First-principles data

Formula & Space group & System & Functional & Volume [Å³/atom] & measured \\
\hline
InAlN2 & P4/mmm & - & r2SCAN+rVV10 & 10.7 & - \\
ordered Ge0.5Si0.5O2 & P63 & -1.5% (0001) biaxial strain & rigid-ion Morse (force field) & 18.4 & - \\
ordered InTe0.5Se0.5 & R3m & - & DFT (LDA) & 31.2 & - \\
In4PAs3 & Pmm2 & - & GFN1-xTB (tight binding) & 27.7 & - \\
Cd3SeTe2 & P3m1 & - & bond-order (force field) & 31.8 & - \\
thiospinel CuIr2S4 & - & - & DFT (LDA) & 16.5 & volume = 17.05 Å³/atom (295 K, diffraction) \\
ordered Mg0.5Cd0.5Se & Amm2 & - & PET-OMat-S (machine-learned potential) & 28.4 & - \\
tetragonal Ru2Si3 & P-4c2 & -0.75% biaxial strain in the (001) plane & DFT-PBEsol & 13.5 & unstrained Ru2Si3 (P-4c2): volume = 13.47 Å³/atom (diffraction) \\
rock-salt ScSb & Fm-3m & - & SevenNet-l3i5 (machine-learned potential) & 25.6 & volume = 24.87 Å³/atom (diffraction) \\
Ta3VO10 (tantalum vanadium oxide) & Pm & - & WC & 13.2 & - \\
CsMnI3 & P63/mmc & - & DFT (r2SCAN) & 41.3 & volume = 40.42 Å³/atom (diffraction) \\
Sr2ZrRuO6 (strontium zirconium ruthenium oxide) & I4/m & +3.6% [100] uniaxial strain & DFT-PBEsol & 13.0 & - \\
TaNbRu5Co intermetallic & Pmm2 & - & DFT-PBE & 14.3 & - \\
Si & Ia-3 & at 4.5 GPa & PET-MAD-S 1.6 (machine-learned potential) & 17.5 & Si (Ia-3) at ambient pressure: volume = 18.26 Å³/atom (diffraction) \\
A-site-ordered perovskite calcium copper ruthenate & - & - & MACE-MPA-0 (machine-learned potential) & 10.5 & volume = 10.25 Å³/atom (diffraction) \\
PbSiGe2 & P-4m2 & - & DFT (r2SCAN) & 26.0 & - \\
Zr6Co7Al16 & Fm-3m & -0.5% uniaxial strain along [001] & PET-MAD-S 1.6 (machine-learned potential) & 14.8 & - \\
RhPt2 & P-3m1 & +1.5% biaxial strain in the (0001) plane & DFT-PBE & 15.4 & - \\
SiO2 (silicon dioxide) & Imma & +0.8% (100) biaxial strain & Tersoff (force field) & 19.9 & unstrained SiO2 (P3221): volume = 12.55 Å³/atom (diffraction) \\
ordered ZnS0.5Se0.5 & P3m1 & +2.4% (0001) biaxial strain & PET-OMAD-S (machine-learned potential) & 21.5 & - \\
B1 vanadium monocarbide & - & -2% (001) biaxial strain & DFT-PBEsol & 8.4 & unstrained VC (Fm-3m): volume = 9.14 Å³/atom (diffraction) \\
germanium-IV & - & under 3 GPa & GFN1-xTB (tight binding) & 21.6 & Ge (Fd-3m) at ambient pressure: volume = 22.63 Å³/atom (298 K, diffraction) \\
Si2CGe & P-4m2 & - & DFT (r2SCAN) & 15.1 & - \\
rock salt vanadium mononitride & - & - & DFT (LDA) & 8.3 & volume = 8.77 Å³/atom (diffraction) \\
rhombohedral aluminium carbide & - & +3.6% (11-20) biaxial strain & DFT-PBE & 12.3 & unstrained Al4C3 (R-3m): volume = 11.42 Å³/atom (diffraction) \\
tsumoite (bismuth monotelluride) & - & -1% (0001) biaxial strain & PBE+D3(BJ) & 33.2 & unstrained BiTe (P-3m1): volume = 33.89 Å³/atom (diffraction) \\
AgCu2Al intermetallic & F-43m & - & PET-OMat-S (machine-learned potential) & 14.0 & - \\
NaO (sodium peroxide) & P-62m & - & MACE-MPA-0 (machine-learned potential) & 13.3 & volume = 12.40 Å³/atom (diffraction) \\
CdHgZn2S4 & P3m1 & +2% biaxial strain in the (0001) plane & PET-OMAD-S (machine-learned potential) & 22.6 & - \\
B2 MgAu & Pm-3m & at 5 GPa & DFT-PBEsol & 16.5 & MgAu (Pm-3m) at ambient pressure: volume = 17.31 Å³/atom (diffraction) \\
ZnMnSeS & P3m1 & +0.8% (0001) biaxial strain & DFT-PBE & 23.2 & - \\
α-quartz-type gallium orthoarsenate & - & -3% (11-20) biaxial strain & DFT-PBE & 14.2 & unstrained GaAsO4 (P3121): volume = 13.61 Å³/atom (173 K, diffraction) \\